Calculated properties

Within LDA, LaAl$_2$Si$_2$ (space group P$\bar{3}$m1, trigonal) is found to have a DOS near E$_F$ (about ±0.2 eV) of 0.405 states/eV per atom.

Within mBEEF, Ti$_2$Se (space group P6$_3$/mmc, hexagonal) is found to have a volume per atom of 17.3 Å³/atom. Experimentally, Ti2Se (Pnnm) has a volume of 16.46 Å³/atom (diffraction).

Sr$_2$Pd$_3$ZnGe$_4$ (space group P$\bar{4}$m2, tetragonal) (-0.5% axial strain in the [001] direction) was studied in r2SCAN, where its lattice parameter a equals 4.386 Å, its length of lattice vector c equals 10.31 Å, its calculated density equals 7.122 g/cc, its mean distance to the closest neighbouring atom equals 2.701 Å, its minimum distance from Ge to its nearest neighbors equals 2.527 Å and its maximum distance from Ge to its first-shell neighbors equals 2.573 Å.

FeRuAu$_2$O$_8$ (space group I$\bar{4}$, tetragonal) was studied in SevenNet-0 (machine-learned potential) (remark: doubtful: it relaxed to a cell whose proportions differ from the given one's by over 8%; without LO-TO splitting), where its highest-frequency Γ mode without LO–TO splitting equals 778 cm⁻¹.

Ag$_3$Hg$_2$In$_3$Se$_8$ (space group P$\bar{4}$, tetragonal) was studied in PBEsol, where its formation enthalpy equals -0.33 eV atom⁻¹.

Within SCAN, CaAgAs (space group P$\bar{6}$2m, hexagonal) is found to have an energy per atom referenced to the P63mc structure of -28.96 meV atom⁻¹.

SeTe (space group C2/m, monoclinic) ((001) biaxial strain, ε = +2%) was studied in rev-vdW-DF2, where its DOS near E$_F$ (about ±0.2 eV) equals 0.368 states/eV per atom, its mean Fermi velocity ⟨v$_F$⟩ equals 7.347 10⁵ m/s, its energy relative to the unstrained structure equals 3.559 meV atom⁻¹ and its half-trace of the in-plane stress tensor (compression negative) equals 0.927 GPa.

SiSeS (space group Pm, monoclinic) was studied in r2SCAN+D3(BJ), where its volume per atom equals 26.2 Å³/atom.

TiSn$_2$S$_6$ (space group R$\bar{3}$, rhombohedral) was studied in r2SCAN+rVV10+SOC (remark: doubtful: it includes the strain energy of another functional's geometry), where its formation enthalpy equals -0.85 eV atom⁻¹.

CuPt-ordered InAs$_{0.5}$Sb$_{0.5}$ (under 2 GPa) was studied in rMS-RPBEl, where its DOS near E$_F$ (about ±0.2 eV) equals 0.032 states/eV per atom.

Within r2SCAN, ordered Sc$_{0.5}$Ga$_{0.5}$N (space group R$\bar{3}$m, rhombohedral) (lattice fixed to that of InGaN$_2$) is found to have a lowest q = 0 optical phonon frequency ν$_{opt}$ (minus sign if imaginary) of 118.6 cm⁻¹.

OsBi$_6$O$_{12}$ (space group R$\bar{3}$, rhombohedral) was studied in CHGNet 0.3.0 (machine-learned potential), where its G$_{Hill}$ equals 27.13 GPa, its E$_{VRH}$ equals 72.64 GPa, its elastic stiffness coefficient c$_{11}$ equals 107.3 GPa, its elastic stiffness coefficient c$_{12}$ equals 56.36 GPa, its elastic stiffness coefficient c$_{13}$ equals 51.84 GPa and its elastic stiffness coefficient c$_{33}$ equals 145.8 GPa.

AlB2-type TiB2 (space group P6/mmm) (+1.12% shear strain between [1-100] and [11-20]) was studied in rVV10, where its DOS near E$_F$ (about ±0.2 eV) equals 0.138 states/eV per atom, its energy relative to the unstrained structure equals 0.973 meV atom⁻¹ and its τ equals 3.238 GPa.

Within PBEsol, AuSbSe (space group C2/m) (at 2 GPa) is found to have a calculated energy gap of 0.00 eV.

Within r2SCAN+rVV10, WOCl4 (space group I4) is found to have a volume per atom of 22.9 Å³/atom. Measurements on WOCl4 (I4) find a volume of 23.94 Å³/atom (diffraction).

Within PET-OMat-S (machine-learned potential), Ba3V2O8 (space group R-3m) (-2% biaxial strain in the (0001) plane) is found to have an energy relative to the unstrained structure of 4.706 meV atom⁻¹ and a half-trace of the in-plane stress tensor (compression negative) of -2.306 GPa.

Within AM05, Lu$_5$CSe$_4$ (space group I4/m, tetragonal) is found to have a DOS near E$_F$ (about ±0.2 eV) of 0.422 states/eV per atom.

NbAg5 (space group P4/mmm) was studied in PBEsol, where its formation enthalpy equals 0.09 eV atom⁻¹.

GeHfO3 (space group Pm-3m) (at 3 GPa) was studied in MS-PBEl (remark: doubtful), where its m$_h$* (harmonic average over directions) equals 1.583 m_e.

Within vdW-DF3-opt1, HfMo$_2$N$_2$ (space group Immm, orthorhombic) is found to have a formation enthalpy of -0.87 eV atom⁻¹.

Within PBEsol, BeMg3S2Se2 (space group R3m) is found to have a bulk modulus B of 58 GPa.

InSbS2 (space group P2/m) was studied in PBEsol, where its formation enthalpy equals -0.34 eV atom⁻¹.

Within MS-B86bl, In2AlGaS4 (space group P1) (remark: doubtful: it includes the strain energy of another functional's geometry) is found to have an energy relative to the C2 ordering with 100% unlike pairs of -0.446 meV atom⁻¹.

V$_2$GaS$_4$ (space group Fd$\bar{3}$m, cubic) was studied in PBEsol (remark: not the ground state), where its total magnetic moment per atom equals 0.66 μ_B/atom.